First-principles data

cubic As2Cd4I3 [No. 205] / OFR2 / lattice constant a 12.987 Å [experimental value: a = 12.993 Å (diffraction)]
monoclinic GeP [C2/m] / RPBE (remark: it relaxed far from the starting structure) / lattice constant a 20.396 Å / lattice constant b 3.686 Å / lattice constant c 11.365 Å / cell angle β 119.95 degrees [experimental value: a = 15.14, b = 3.638, c = 9.19 Å (on the paper's own axes)]
farringtonite (Mg3O8P2) / r2SCAN+rVV10 / lattice constant a 5.082 Å / lattice constant b 8.169 Å / lattice constant c 8.815 Å / cell angle β 121.25 degrees [experimental value: a = 5.079 Å (298 K, powder XRD, on the paper's own axes)]
monoclinic Ba2O15P5Rb [No. 7] / PBE / lattice constant a 8.843 Å / lattice constant b 7.451 Å / lattice constant c 14.153 Å / cell angle β 128.60 degrees
triclinic Al3LiN4Sr [No. 2] / optB86b-vdW / lattice constant a 5.852 Å / lattice constant b 7.488 Å / lattice constant c 9.942 Å / cell angle α 83.60 degrees / cell angle β 76.83 degrees / cell angle γ 79.57 degrees
chalcanthite (CuSO4·5H2O) / vdW-DF-cx / lattice constant a 5.968 Å / lattice constant b 6.007 Å / lattice constant c 10.797 Å / cell angle α 77.77 degrees / cell angle β 82.27 degrees / cell angle γ 73.32 degrees [experimental value: a = 5.968, b = 6.096, c = 10.637 Å (single crystal, 100 K, single-crystal X-ray diffraction, on the paper's own axes)]
T′-CuNd2O4 [No. 139] / MS2 / lattice constant a 3.934 Å / lattice constant c 12.183 Å [experimental value: a = 3.944, c = 12.169 Å (tetragonal T' structure, single crystal, neutron diffraction)]
lacunar spinel GaV4Se8 [F-43m] / rev-vdW-DF2 / lattice constant a 10.158 Å [experimental value: a = 10.141 Å (cubic lacunar spinel, powder, 300 K, x-ray diffraction)]